Compound & Symmetry & Case & measured & Method & Remark & Result \\
\hline
trigonal Cd2PI(11-20) slab & P3m1 & 8.7 Å film & - & DFT-PBEsol & - & conduction band minimum below the vacuum level 3.95 eV \\
orthorhombic AlCuAg(100) slab & Imm2 & 7.6 Å film & - & DFT-PBEsol & - & surface energy σ 1.50 J m-2 \\
tetragonal NbAs(110) slab & I4_1md & 4.9 Å film & - & HSE03 & - & work function Φ 4.65 eV \\
monoclinic Ga2O3(110) slab & - & 6.0 Å film & bulk Ga2O3 (beta, monoclinic, C2/m): band gap 4.6 eV (powder, 300 K, diffuse reflectance) & PBE0@PBE & doubtful: the cells may differ in a second way, such as a distortion that only some of them made, so their differences needn't come from the stated change & calculated band gap E_g 4.66 eV \\
CuNi3 & Pm-3m & (111) surface, 10.1 Å film & - & DFT (r2SCAN) & doubtful: it includes the strain energy of another functional's geometry & surface energy σ 2.00 J m-2 \\
monoclinic NaOH & - & - & - & HSE06@PBE & - & calculated band gap E_g 4.83 eV \\
InSe & R3m & sheet, 1 layer & bulk InSe (rhombohedral, R3m): smallest direct gap 1.35 eV & HSE06@PBE & - & calculated minimum direct band gap 2.438 eV \\
trigonal AlGaSb2 & P3m1 & - & - & revPBE+D3 & - & calculated energy separation between the highest filled and lowest empty states 0.123 eV \\
hexagonal ZrS2 & P6_3/mmc & 2D slab, 1 layer & - & PBE+D3(BJ) & - & energy of cleavage 0.39 J m-2 \\
monoclinic TiHfO4(001) slab & P2/c & 7.6 Å film & - & DFT-PBEsol & - & surface energy σ 1.18 J m-2 \\
monoclinic CdSn2SeTe2(010) slab & P2_1/m & 6.6 Å film & - & MACE-MPA-0 (machine-learned potential) & - & surface energy σ 0.29 J m-2 \\
Ca2Si2AsP2Br3 & Cm & - & - & PET-OMat-S (machine-learned potential) & - & V/N 27.3 Å³/atom \\
B2 ScAg & Pm-3m & (110) surface, 9.7 Å film & - & DFT-PBE & - & work function Φ 3.60 eV \\
TaWS2Se2 & P-6m2 & Bi substituting for Ta, 1 in 4 & - & PBE+D3(BJ) & - & D(E) averaged from about 0.4 eV below to about 0.4 eV above E_F 0.311 states/eV per atom \\
tetragonal Ti2CaSrO6 & I-42m & Ba_Sr, 1 in 4 & - & HSEsol & - & calculated max. energy gap near E_F 3.538 eV; calculated energy separation between the highest filled and lowest empty states 3.538 eV \\
hexagonal WTaS4 & P-6m2 & Nb_W, 1 in 4 & - & optB88-vdW & - & ΔE_sub -0.81 eV \\
ZrTiO4 & Pmma & (100) surface, 5.8 Å film & - & DFT-PBEsol & - & avg. NN distance r_NN 1.917 Å; extent of the slab's atomic coordinates along the surface normal 4.974 Å; minimum atomic pair distance r_min 1.793 Å \\
rhombohedral BiNaS2(11-20) slab & R-3m & 8.1 Å film & - & PET-OMAD-S (machine-learned potential) & - & surface energy σ 0.44 J m-2 \\
trigonal VGaC2 & P3m1 & - & - & DFT-PBEsol & - & calculated band gap E_g 0.00 eV \\
tetragonal GeSi2C2Sn & I-4m2 & Bi_Ge, 1 in 5 & - & PBE+D3 & doubtful: it includes the strain energy of another functional's geometry & ΔE_sub 2.08 eV \\
Li2AgGe & Fm-3m & (110) surface, 4.4 Å film & - & DFT-PBEsol & - & work function Φ 3.31 eV \\
monoclinic K3ClI2 & C2/m & V_I[0], under +2.4% of biaxial strain in the (11-20) plane (on the ordered crystal's own axes), 24-atom cell & - & DFT (r2SCAN) & - & cell spin magnetic moment 1 μB; largest on-site spin moment 0.018 μB \\
rhombohedral Ag(0001) slab & R-3m & 4.9 Å film & Ag (phase not stated): work function 4.3 eV (vacuum work function) & rev-vdW-DF2 & doubtful: the k-mesh, or the interpolation on it, may be too coarse & work function Φ 4.69 eV \\
antifluorite Li2Se & - & Cl_Se, 1 in 16 & - & DFT (r2SCAN) & - & lattice parameter a 5.971 Å; doped-site bond distance d_avg, averaged over the 8 nearest neighbours 2.727 Å; ΔV/V (per-atom volumes) 0.051 % \\
CoPdNi & I4mm & - & - & DFT-PBE & - & net spin moment 0.93 Bohr magnetons per atom \\
alpha-Mn3O4 & - & Zn_Mn (site 1 of 2), 8.33% Zn & - & DFT-PBE & not the ground state & cell spin magnetic moment 47 μB; largest on-site spin moment 3.779 μB \\
tetragonal NiFeB2(100) slab & I-4m2 & 7.4 Å film & - & SevenNet-0 (machine-learned potential) & - & surface energy σ 1.97 J m-2 \\
monoclinic PtSnSe4 & C2/m & 2D slab, 2 layers & - & rev-vdW-DF2 & - & reciprocal of the direction-averaged inverse hole effective mass 0.408 m_0 \\
rhombohedral ZnCu3Mg2 & R-3m & Li_Zn, 1 in 4 & - & DFT-PBE & doubtful & ΔE_sub 0.37 eV \\
orthorhombic MoW3S8 & Pmm2 & Mo_S[0] (site 2 of 4), 24-atom cell & - & r²SCAN+rVV10 & - & average outward movement of the atoms coordinating the defect site -0.040 Å; maximum change in position of a host atom 0.057 Å \\
hexagonal MoWSe4 & P-6m2 & W_Se[0] (next to 3 W), 24-atom cell, from the pure elements & - & rev-vdW-DF2 & - & E_f 5.66 eV \\
α′-Ag3In & Pm-3m & - & - & DFT-PBEsol & - & D(E) averaged from about 0.4 eV below to about 0.4 eV above E_F 0.313 states/eV per atom \\